KNbV₂O₈ (R3̄) by PBE+U => a-axis length 5.428 Å, length of lattice vector c 24.42 Å
fluorite-type CoSi2 (Fm-3m), at 2 GPa by r2SCAN meta-GGA => a-axis length 5.296 Å, mass density 5.146 g cm⁻³, mean NN distance 2.293 Å, shortest Co nearest-neighbour distance 2.293 Å, longest Co bond length in the first coordination shell 2.293 Å, relative volume change -0.970 % [expt.: CoSi2 (Fm-3m) at ambient pressure: a = 5.365 Å; CoSi2 (cubic, Fm-3m) at ambient pressure: density = 4.94 g/cm³ (theoretical density)]